Computed values

We ran r2SCAN on Ag2MgHgCl6 (R3) and found that its r2SCAN gap without the coupling is 1.73 eV.
When TiTcFeSb (F-43m) is calculated with r2SCAN, the r2SCAN gap without the coupling is 0.50 eV.
We ran r2SCAN on BaZrSi2O7 (C2) and found that its r2SCAN gap without the coupling is 4.91 eV.
When NaRa4CuO4(CO3)2 (I-42m) is calculated with r2SCAN, the r2SCAN gap without the coupling is 1.44 eV.
We ran r2SCAN on Ba4Zr3TiO12 (I4mm) and found that its r2SCAN gap without the coupling is 3.10 eV.
When Bi2MoO6 (Pbca) is calculated with r2SCAN, the r2SCAN gap without the coupling is 0.48 eV. Measurements on Bi2MoO6 (orthorhombic Aurivillius (gamma), Pca21) find a band gap of 2.48 eV (powder, UV-vis diffuse reflectance).
We ran r2SCAN on Cs3As5O9 (P31m) and found that its r2SCAN gap without the coupling is 3.68 eV.
We ran r2SCAN on tungsten(VI) oxide (Pnma) and found that its r2SCAN gap without the coupling is 1.29 eV. In experiments on WO3 (P21/c), the band gap is 2.8 eV (n-type).
We ran r2SCAN on NaPbB5O9 (P21/c) and found that its r2SCAN gap without the coupling is 5.08 eV.
We ran r2SCAN on MoSI (F-43m) and found that its r2SCAN gap without the coupling is 1.08 eV.
We ran r2SCAN on NbF5 (Pmc21) and found that its r2SCAN gap without the coupling is 5.64 eV.
We ran r2SCAN on Ba3Sc2O5F2 (I4/mmm) and found that its r2SCAN gap without the coupling is 4.45 eV.